Simulation summary

Within HSE12, Cu<sub>4</sub>Al<sub>4</sub>TeSe<sub>3</sub>S<sub>4</sub> (P1) is found to have a calculated E<sub>g</sub> of 2.76 eV.
VMoS<sub>2</sub>Te<sub>2</sub> (Cm) was studied in HSE06+D3(BJ), where its calculated E<sub>g</sub> equals 0.00 eV.
Within r²SCAN, Co6Ga5Ge (Cmmm) is found to have a calculated E<sub>g</sub> of 0.00 eV.
the ordered GaP<sub>0.8</sub>Sb<sub>0.2</sub>(100) surface (I-4) (film thickness 13.2 Å) was studied in HSE, where its calculated E<sub>g</sub> equals 1.74 eV.
the YFeF<sub>6</sub>(100) surface (C2/m) (film thickness 10.5 Å) was studied in LDA, where its calculated E<sub>g</sub> equals 0.68 eV.
CoPd<sub>4</sub>Ni<sub>4</sub> (I4/mmm) was studied in HSE, where its calculated E<sub>g</sub> equals 0.00 eV.
Hf<sub>2</sub>In (P2<sub>1</sub>/m) was studied in OFR2, where its calculated E<sub>g</sub> equals 0.00 eV.
Ca2Cu2Ga (C2/c) was studied in r2SCAN+D4, where its calculated E<sub>g</sub> equals 0.00 eV.
Within PBE0, Hf2PdS6 (P-1) is found to have a calculated E<sub>g</sub> of 2.22 eV.
Sc4CSe3 (Cmmm) was studied in LDA, where its calculated E<sub>g</sub> equals 0.00 eV.
the LaPdGaAl<sub>2</sub>(010) surface (Imm2) (film thickness 8.7 Å) was studied in BEEF-vdW, where its calculated E<sub>g</sub> equals 0.00 eV.
The (110) surface of Ti4CoZn3 (P4/mmm) (10.7 Å film) was studied in SOGGA, where its calculated E<sub>g</sub> equals 0.00 eV.
Within HISS, the CaCu<sub>2</sub>Al<sub>2</sub>(100) surface (I4/mmm) (film thickness 6.2 Å) is found to have a calculated E<sub>g</sub> of 0.00 eV.
Within GGA-PBEsol, the (010) surface plane of rubidium metavanadate (RbVO<sub>3</sub>) (Pbcm) (film thickness 5.7 Å) is found to have a calculated E<sub>g</sub> of 3.02 eV. Experiment gives bulk RbVO3 (Pbcm) a band gap of 3.1 eV (powder, 295 K, diffuse reflectance).
Within HSE, the ScW(001) surface (P4/nmm) (film thickness 22.5 Å) is found to have a calculated E<sub>g</sub> of 0.00 eV.
Within WC, the ScNiP(001) surface (Pnma) (film thickness 3.5 Å) is found to have a calculated E<sub>g</sub> of 0.00 eV.